PBEsol gives HfZr₂TiO₈ in I-42m (+2% biaxial strain in the (001) plane) (remark: without LO-TO splitting) a highest-frequency Γ mode without LO–TO splitting of 707 cm^-1.

HSE06 predicts that RbCsMgBrCl₃ in I4mm (remark: without LO-TO splitting) has a highest-frequency Γ mode without LO–TO splitting of 254 cm^-1.

When unstrained CaF2 (fluorite, Fm-3m) is measured, the highest zone-centre phonon is 323 cm⁻¹ (single crystal, 300 K, Raman spectroscopy). r2SCAN predicts that fluorite calcium fluoride (-2% uniaxial strain along [110]) (remark: without LO-TO splitting) has a highest-frequency Γ mode without LO–TO splitting of 337 cm^-1.

r2SCAN gives BaAu₂Sn₂ in I4/mmm (+4.5% shear strain between [110] and [001]) (remark: without LO-TO splitting) a highest-frequency Γ mode without LO–TO splitting of 137 cm^-1.